Calculated properties

## ScY<sub>2</sub>GaN<sub>4</sub> (space group #166)
PBEsol results
elastic constant C<sub>13</sub>: 97.91 GPa
elastic constant C<sub>33</sub>: 362.8 GPa
elastic constant C<sub>44</sub>: 85.42 GPa
Poisson's ratio (Hill): 0.299
longitudinal sound speed in the polycrystalline material: 7.167 km/s
v<sub>t</sub> (polycrystal): 3.834 km/s

## spinel lithium orthomolybdate
PET-OMAD-S (machine-learned potential) results
Voigt–Reuss–Hill shear modulus: 44.21 GPa
VRH-averaged elastic modulus E: 112.0 GPa
elastic constant C<sub>11</sub>: 119.2 GPa
elastic constant C<sub>12</sub>: 60.53 GPa
elastic constant C<sub>44</sub>: 58.18 GPa
Poisson's ratio (Hill): 0.267

## AgCuIn<sub>3</sub> (space group #156)
AM05 results
calculated energy band gap: 0.00 eV

## GaBP<sub>2</sub> (space group #160)
optB88-vdW results
harmonic average of the effective mass of holes over crystal directions: 0.265 m₀

## Hf<sub>2</sub>TiNbN<sub>4</sub> (space group #119)
PBEsol results
minimum optical phonon frequency ω<sub>min</sub> at the Γ point (imaginary modes negative): 141.2 cm^-1

## Cd<sub>3</sub>Pb (space group #221)
PBEsol results
remark: doubtful: the cell and its end members may not have kept one structure
alloy formation energy referenced to the Fm-3m phases of lead and cadmium: 49.33 meV per atom

## epsilon-iron monosilicide, at 12 GPa
PBEsol results
cell volume per atom: 10.2 Å³ per atom

## chalcopyrite LiGaTe2 (space group I-42d)
r2SCAN results
harmonic average of the effective mass of holes over crystal directions: 0.373 m₀

## LaSF (space group P4/nmm), +3% biaxial strain in the (001) plane
PET-MAD-S 1.6 (machine-learned potential) results
energy difference ΔE with respect to the unstrained lattice: 14.41 meV per atom
mean in-plane stress (negative in compression): 3.736 GPa

## CsCl-type IrGa
r2SCAN results
ΔH<sub>f</sub>: -0.44 eV per atom
measured: formation enthalpy = -86.6 kJ/mol (give or take 0.019, by direct synthesis calorimetry)

## L12 ScAl3 (space group Pm-3m), -1.5% biaxial strain in the (110) plane
PBEsol results
cell volume per atom: 16.5 Å³ per atom

## double perovskite barium indium niobate
r2SCAN results
ΔH<sub>f</sub>: -2.95 eV per atom